Task: estimate the PET-OMAD-S (machine-learned potential) result for trigonal MgCdZn$_2$Te$_4$ (P3m1) (m/n superlattice, m = 1, n = 1).
Answer: cell volume per atom 30.8 Å³/atom

Q: What does SevenNet-0 (machine-learned potential) give for YInAlN3 (P3m1)?
A: The cell volume per atom is 12.1 Å³/atom.

Q: What does DFT (PBEsol) give for rhombohedral Sr$_2$N (R-3m)?
A: The cell volume per atom is 28.7 Å³/atom.

Q: What does DFT (PBEsol) give for RbNaLi2Se4 (P-6m2) (1 + 1 superlattice)?
A: The cell volume per atom is 25.0 Å³/atom.

Q: What does AM05 give for zinc-blende InSb (F-43m)?
A: The cell volume per atom is 35.4 Å³/atom.
Experimentally, it has a volume of 34.12 Å³/atom (diffraction).

Q: What does DFT (PBE) give for B2 CsBr?
A: The cell volume per atom is 42.3 Å³/atom.

Q: What does PET-OMAD-S (machine-learned potential) give for CuAu-ordered GaInP2 (P-4m2)?
A: The cell volume per atom is 22.7 Å³/atom.

Task: estimate the PET-OMAD-S (machine-learned potential) result for cubic CsSnBr3 (Pm-3m).
Answer: cell volume per atom 38.1 Å³/atom